Simulation summary

Task: estimate the PBEsol result for LiNbIrIn (F-43m, #216).
Answer: elastic stiffness constant C44 103.5 GPa, isotropic Poisson ratio (VRH) 0.305, aggregate compressional wave velocity VP 5.013 km/s, transverse wave speed cT in a polycrystalline solid 2.656 km/s and Debye temperature from elastic wave velocities 353.9 K

Q: What does PBEsol give for hexagonal potassium bismuthide (P63/mmc, #194)?
A: The elastic stiffness constant C44 is 4.45 GPa, the isotropic Poisson ratio (VRH) is 0.286, the aggregate compressional wave velocity VP is 2.522 km/s, the transverse wave speed cT in a polycrystalline solid is 1.381 km/s and the Debye temperature from elastic wave velocities is 129.8 K.

Task: estimate the SevenNet-l3i5 (machine-learned potential) result for Sr3Y2Ag2O5Se2 (I4/mmm, #139).
Answer: elastic stiffness constant C44 22.25 GPa, isotropic Poisson ratio (VRH) 0.353, aggregate compressional wave velocity VP 4.346 km/s, transverse wave speed cT in a polycrystalline solid 2.069 km/s and Debye temperature from elastic wave velocities 257.9 K

Task: estimate the SevenNet-0 (machine-learned potential) result for Fe3Ni4Ga (P4/mmm).
Answer: elastic stiffness constant C44 67.34 GPa, isotropic Poisson ratio (VRH) 0.375, aggregate compressional wave velocity VP 5.045 km/s, transverse wave speed cT in a polycrystalline solid 2.254 km/s and Debye temperature from elastic wave velocities 334.8 K

Task: estimate the PET-MAD-S 1.6 (machine-learned potential) result for CuGaAl (P4/nmm, #129).
Answer: elastic stiffness constant C44 64.05 GPa, isotropic Poisson ratio (VRH) 0.267, aggregate compressional wave velocity VP 5.420 km/s, transverse wave speed cT in a polycrystalline solid 3.057 km/s and Debye temperature from elastic wave velocities 402.6 K

Task: estimate the MACE-MPA-0 (machine-learned potential) result for LiGeSb (P63mc, #186).
Answer: elastic stiffness constant C44 7.37 GPa, isotropic Poisson ratio (VRH) 0.332, aggregate compressional wave velocity VP 3.091 km/s, transverse wave speed cT in a polycrystalline solid 1.549 km/s and Debye temperature from elastic wave velocities 178.6 K

Q: What does PBEsol give for PbSi6C7 (R3m, #160)?
A: The elastic stiffness constant C44 is 119.1 GPa, the isotropic Poisson ratio (VRH) is 0.197, the aggregate compressional wave velocity VP is 9.057 km/s, the transverse wave speed cT in a polycrystalline solid is 5.564 km/s and the Debye temperature from elastic wave velocities is 814.5 K.

Q: What does PET-MAD-S 1.6 (machine-learned potential) give for YAu2Al2 (I4/mmm, #139)?
A: The elastic stiffness constant C44 is 36.97 GPa, the isotropic Poisson ratio (VRH) is 0.374, the aggregate compressional wave velocity VP is 4.006 km/s, the transverse wave speed cT in a polycrystalline solid is 1.798 km/s and the Debye temperature from elastic wave velocities is 223.8 K.

Measurements on AgInTe2 (I-42d) find a transverse speed of sound of 1.504 km/s (polycrystal, 295 K, ultrasonic pulse-echo) and a Debye temperature of 156 K (calorimetric, low-temperature heat capacity). Measurements on AgInTe2 (diamond-like, I-42d) find a longitudinal speed of sound of 3.159 km/s (ceramic, ultrasonic resonance interference).
Q: What does PBEsol give for silver indium telluride (AgInTe2) (P-4m2, #115)?
A: The elastic stiffness constant C44 is 19.60 GPa, the isotropic Poisson ratio (VRH) is 0.359, the aggregate compressional wave velocity VP is 3.247 km/s, the transverse wave speed cT in a polycrystalline solid is 1.522 km/s and the Debye temperature from elastic wave velocities is 159.1 K.

Q: What does PET-MAD-S 1.6 (machine-learned potential) give for TiRh2Li (P4/mmm)?
A: The elastic stiffness constant C44 is 51.44 GPa, the isotropic Poisson ratio (VRH) is 0.294, the aggregate compressional wave velocity VP is 5.264 km/s, the transverse wave speed cT in a polycrystalline solid is 2.846 km/s and the Debye temperature from elastic wave velocities is 397.6 K.

Q: What does SG4 give for Na2KPS4 (I-42m, #121)?
A: The elastic stiffness constant C44 is 9.33 GPa.

Task: estimate the PET-OMat-S (machine-learned potential) result for NbTi3Sb2P2 (P3m1, #156).
Answer: elastic stiffness constant C44 102.6 GPa, isotropic Poisson ratio (VRH) 0.267, aggregate compressional wave velocity VP 5.784 km/s, transverse wave speed cT in a polycrystalline solid 3.259 km/s and Debye temperature from elastic wave velocities 409.1 K

Q: What does MACE-MPA-0 (machine-learned potential) give for calcium metatantalate (CaTa2O6) (P4/mmm, #123)?
A: The elastic stiffness constant C44 is 52.14 GPa, the isotropic Poisson ratio (VRH) is 0.308, the aggregate compressional wave velocity VP is 6.823 km/s, the transverse wave speed cT in a polycrystalline solid is 3.596 km/s and the Debye temperature from elastic wave velocities is 499.2 K.

Task: estimate the PET-MAD-S 1.6 (machine-learned potential) result for ordered Sn0.5Ge0.25Si0.25 (P3m1, #156).
Answer: elastic stiffness constant C44 22.16 GPa, isotropic Poisson ratio (VRH) 0.291, empirically predicted hardness HV 3.846 GPa, aggregate compressional wave velocity VP 4.167 km/s, transverse wave speed cT in a polycrystalline solid 2.261 km/s and Debye temperature from elastic wave velocities 246.8 K

Q: What does PET-MAD-S 1.6 (machine-learned potential) give for Ga2Al4P3As3 (P3m1, #156)?
A: The elastic stiffness constant C44 is 35.96 GPa, the isotropic Poisson ratio (VRH) is 0.250, the empirically predicted hardness HV is 6.676 GPa, the aggregate compressional wave velocity VP is 6.064 km/s, the transverse wave speed cT in a polycrystalline solid is 3.500 km/s and the Debye temperature from elastic wave velocities is 415.0 K.

Q: What does SevenNet-0 (machine-learned potential) give for La5YO9 (P31m, #157)?
A: The elastic stiffness constant C44 is 48.99 GPa, the isotropic Poisson ratio (VRH) is 0.375, the aggregate compressional wave velocity VP is 4.766 km/s, the transverse wave speed cT in a polycrystalline solid is 2.130 km/s and the Debye temperature from elastic wave velocities is 282.8 K.

Task: estimate the PBEsol result for Pb2CoZnO2Se2 (P3m1) (remark: not the ground state).
Answer: elastic stiffness constant C44 23.90 GPa, largest local spin magnetic moment μ_spin 2.020 μ_B, isotropic Poisson ratio (VRH) 0.350, aggregate compressional wave velocity VP 3.504 km/s, transverse wave speed cT in a polycrystalline solid 1.683 km/s and Debye temperature from elastic wave velocities 208.4 K

Q: What does PBEsol give for NbTiMn4 (F-43m)?
A: The elastic stiffness constant C44 is 79.67 GPa, the largest local spin magnetic moment μ_spin is 0.533 μ_B, the isotropic Poisson ratio (VRH) is 0.368, the aggregate compressional wave velocity VP is 6.325 km/s, the transverse wave speed cT in a polycrystalline solid is 2.892 km/s and the Debye temperature from elastic wave velocities is 418.1 K.

Task: estimate the MACE-MPA-0 (machine-learned potential) result for Mo7Ag (P4/mmm).
Answer: elastic stiffness constant C44 70.37 GPa, isotropic Poisson ratio (VRH) 0.365, aggregate compressional wave velocity VP 5.699 km/s, transverse wave speed cT in a polycrystalline solid 2.630 km/s and Debye temperature from elastic wave velocities 349.9 K

Q: What does LDA give for SnSiO3 (R-3, #148) (remark: doubtful: it relaxed to a cell whose proportions differ from the given one's by over 8%)?
A: The elastic stiffness constant C44 is 23.28 GPa, the isotropic Poisson ratio (VRH) is 0.196, the aggregate compressional wave velocity VP is 4.872 km/s, the transverse wave speed cT in a polycrystalline solid is 2.996 km/s and the Debye temperature from elastic wave velocities is 419.7 K.

Task: estimate the MACE-MPA-0 (machine-learned potential) result for RbK3S2 (P-4m2).
Answer: elastic stiffness constant C44 7.04 GPa, isotropic Poisson ratio (VRH) 0.268, aggregate compressional wave velocity VP 3.750 km/s, transverse wave speed cT in a polycrystalline solid 2.111 km/s and Debye temperature from elastic wave velocities 210.8 K

Q: What does PET-MAD-S 1.6 (machine-learned potential) give for CdHgZnTe3 (P3m1, #156)?
A: The elastic stiffness constant C44 is 14.01 GPa, the isotropic Poisson ratio (VRH) is 0.331, the aggregate compressional wave velocity VP is 3.113 km/s, the transverse wave speed cT in a polycrystalline solid is 1.563 km/s and the Debye temperature from elastic wave velocities is 162.7 K.

Q: What does SevenNet-l3i5 (machine-learned potential) give for In2GaNAs2 (P3m1, #156)?
A: The elastic stiffness constant C44 is 19.16 GPa, the isotropic Poisson ratio (VRH) is 0.324, the empirically predicted hardness HV is 3.270 GPa, the aggregate compressional wave velocity VP is 3.863 km/s, the transverse wave speed cT in a polycrystalline solid is 1.970 km/s and the Debye temperature from elastic wave velocities is 231.2 K.

Task: estimate the SevenNet-l3i5 (machine-learned potential) result for SrAuZn2Sn (I4mm, #107).
Answer: elastic stiffness constant C44 4.02 GPa, isotropic Poisson ratio (VRH) 0.441, aggregate compressional wave velocity VP 2.870 km/s, transverse wave speed cT in a polycrystalline solid 0.929 km/s and Debye temperature from elastic wave velocities 109.7 K